Ti4Se6TeS (space group P1) by r2SCAN+D3(BJ) → volume 22.3 Å³/atom
trigonal HfZrFe4 (space group No. 164) by HISS → volume 15.6 Å³/atom
rhombohedral TaV2C2 (space group No. 166), (11-20) biaxial strain, ε = -0.8% by GGA-PBEsol → volume 10.8 Å³/atom
LuBiO4 (space group P21/c) by HSE → volume 13.1 Å³/atom
cubic HfOS (space group No. 198), -1.5% uniaxial deformation along [001] by r²SCAN → volume 15.2 Å³/atom
tetragonal MnGa2 (space group No. 123) by optB88-vdW → volume 16.3 Å³/atom
hexagonal LiNbS2 (space group No. 187) by HSE → volume 16.0 Å³/atom [expt.: LiNbS2 (P63/mmc): volume = 15.49 Å³/atom (diffraction)]
hexagonal SbSeBr (space group No. 186) by HSE06+D3 → volume 30.3 Å³/atom
orthorhombic Ta2MoO8 (space group No. 65) by PET-OMAD-S (machine-learned potential) → volume 13.7 Å³/atom
Ga6PAs5 (space group R3) by HSE → volume 22.4 Å³/atom
orthorhombic H4Hg2N2BrCl (space group No. 25), (001) biaxial strain, ε = -1.2% by PET-OMAD-S (machine-learned potential) → volume 15.3 Å³/atom
orthorhombic Na2SiSe3 (space group No. 36), (001) biaxial strain, ε = +0.5% by HSE → volume 28.1 Å³/atom
delafossite GaCuO2 (space group No. 166) by GGA-PBEsol → volume 10.9 Å³/atom [expt.: volume = 11.32 Å³/atom (diffraction)]
tetragonal Fe5PtNi2 (space group No. 139) by r²SCAN → volume 12.2 Å³/atom
hexagonal HfMoSeTe3 (space group No. 187) by rev-vdW-DF2 → volume 26.1 Å³/atom
NbW4Mo5 (space group P4/mmm) by MS-PBEl → volume 15.8 Å³/atom
tetragonal YSc2InN (space group No. 123), (100) biaxial strain, ε = +3% by OFR2 → volume 19.8 Å³/atom
orthorhombic Mo3Pt5 (space group No. 25) by HSE → volume 15.2 Å³/atom
tetragonal AuAlTi2O6 (space group No. 123) by HSEsol → volume 10.6 Å³/atom
zinc blende CdSe (space group No. 216), (110) biaxial strain, ε = +1.6% by r²SCAN → volume 29.4 Å³/atom [expt.: unstrained CdSe (P63mc): volume = 28.05 Å³/atom (diffraction)]
monoclinic Zn2HgP6F6 (space group No. 12) by rVV10 → volume 16.4 Å³/atom
monoclinic Co2Ni3Pd3 (space group No. 10), -2% uniaxial deformation along [010] by GGA-PBEsol → volume 12.0 Å³/atom
Na2AgTl3S6 (space group C2/m), +1.5% biaxial strain in the (001) plane by GGA-PBEsol → volume 21.5 Å³/atom
tetragonal InB4PSb4 (space group No. 82) by SCAN+rVV10 → volume 18.9 Å³/atom
monoclinic MgBeCd4S6 (space group No. 8) by r²SCAN → volume 22.7 Å³/atom
tetragonal Zr4TiC4 (space group No. 87) by r²SCAN → volume 14.0 Å³/atom
monoclinic NiCu5 (space group No. 10) by GGA-PBEsol → volume 11.1 Å³/atom
orthorhombic PtCuPTe2 (space group No. 36) by MACE-MPA-0 (machine-learned potential) → volume 22.0 Å³/atom
tetragonal V5RhZn2 (space group No. 115) by r²SCAN → volume 13.3 Å³/atom
orthorhombic Zr2MnCu (space group No. 71), (001) biaxial strain, ε = -1.5% by MACE-MPA-0 (machine-learned potential) → volume 16.8 Å³/atom
rhombohedral Ti2VNi3 (space group No. 166) by LDA → volume 12.3 Å³/atom
tetragonal Ba3Ni2O6 (space group No. 139), (100) biaxial strain, ε = -2.4% by r²SCAN → volume 14.6 Å³/atom